Simulation summary

| Formula | Space group | System | Method | Remark | Result | experimental value |
|---|---|---|---|---|---|---|
| C$_{4}$H$_{6}$N$_{6}$S$_{3}$ | #15 | - | DFT (LDA) | doubtful | mean electron effective mass 4.50 electron masses | - |
| WMo$_{2}$O$_{8}$ | #12 | - | DFT (r2SCAN) | doubtful: it includes the strain energy of another functional's geometry | formation energy -2.1 eV per atom | - |
| Ca3CePd4 | P4/mmm | - | WC | - | theoretical band gap 0.0 eV | - |
| MnFeCo3PtNi2 | P2/m | +1.2% biaxial strain in the (001) plane | PET-OMat-S (machine-learned potential) | - | energy relative to the unstrained cell 3.667 meV/atom; mean in-plane stress, positive in tension 4.014 GPa | - |
| Cu$_{2}$AlGaTe$_{4}$ | #7 | - | DFT-PBEsol | - | theoretical band gap 0.5 eV | Cu2AlGaTe4 (alloy, I-42d): band gap 1.45 eV (nanostructure) |
| HfZrSiGe | #11 | - | DFT (r2SCAN) | - | mean distance from the Zr site to its 7 nearest neighbours 2.789 Å | - |
| La$_{2}$Cr$_{3}$Si | #194 | - | DFT-PBEsol | - | formation energy 0.2 eV per atom | - |
| CuAl$_{6}$ | #12 | at p = 10 GPa | DFT-PBEsol | - | volume 14 Å³ per atom | - |
| Y$_{2}$Pt$_{5}$Si$_{2}$ | #123 | - | DFT (r2SCAN) | - | bulk modulus 168 GPa | - |
| C$_{2}$F$_{3}$N | #36 | at p = 3 GPa | DFT (LDA) | - | theoretical band gap 6.6 eV | - |
| IrPt2Cu3 | Pmmm | - | SevenNet-l3i5 (machine-learned potential) | - | shear modulus (Hill average) 58.05 GPa; Young's modulus (Hill average) 160.0 GPa; Poisson's ratio (Hill average) 0.378; longitudinal speed of sound in a polycrystal 4.354 km/s; transverse speed of sound in a polycrystal 1.927 km/s; elastic Debye temperature 270.7 K | - |
| La$_{5}$Sn$_{2}$O$_{12}$ | #12 | - | hybrid DFT (HSE06) | - | theoretical band gap 0.0 eV | - |
| BeZrIrAl | #216 | - | HSEsol | - | theoretical smallest direct gap 1.691 eV; hole mass (harmonic mean over directions) 0.444 m_e | - |
| Mg3RuPd2Sn3 | P-62m | - | DFT-PBEsol | doubtful | density of states within about 0.2 eV of the Fermi level 0.475 states/eV per atom | - |
| Sr$_{2}$ZrPt$_{3}$Sb$_{4}$ | #115 | (001)-plane biaxial strain: -2.4% | DFT-PBEsol | doubtful | energy relative to the unstrained cell 8.734 meV/atom | - |
| Sc$_{4}$RhCu$_{3}$ | #123 | - | PBEsol+SOC | - | density of states within about 0.2 eV of the Fermi level 0.758 states/eV per atom | - |
| SiI$_{3}$At | #31 | - | mTASK | - | mean electron effective mass 2.32 electron masses | - |
| Fe2TlTe3 | Cmcm | spins parallel | hybrid DFT (HSE06) | - | largest spin moment on one atom 2.965 μB | - |
| CdSb2 | I4122 | - | HSEsol | - | theoretical band gap 0.3 eV | - |
| RbRaF6 | P3 | - | DFT (r2SCAN) | - | energy relative to the Pm-3 order -114.9 meV/atom | - |
| Ti$_{5}$Mo$_{4}$Al | #123 | - | PET-OMAD-S (machine-learned potential) | - | formation energy -0.2 eV per atom | - |
| PtTi | #198 | - | EAM (force field) | - | volume 17 Å³ per atom | PtTi (Pm-3m): volume 16.26 Å³/atom (diffraction) |
| LaZrNbO$_{6}$ | #163 | - | SevenNet-l3i5 (machine-learned potential) | - | volume 15 Å³ per atom | - |
| GaSb$_{4}$P$_{2}$As$_{3}$ | #160 | - | hybrid DFT (HSE06) | doubtful: it includes the strain energy of another functional's geometry | formation energy 0.1 eV per atom | - |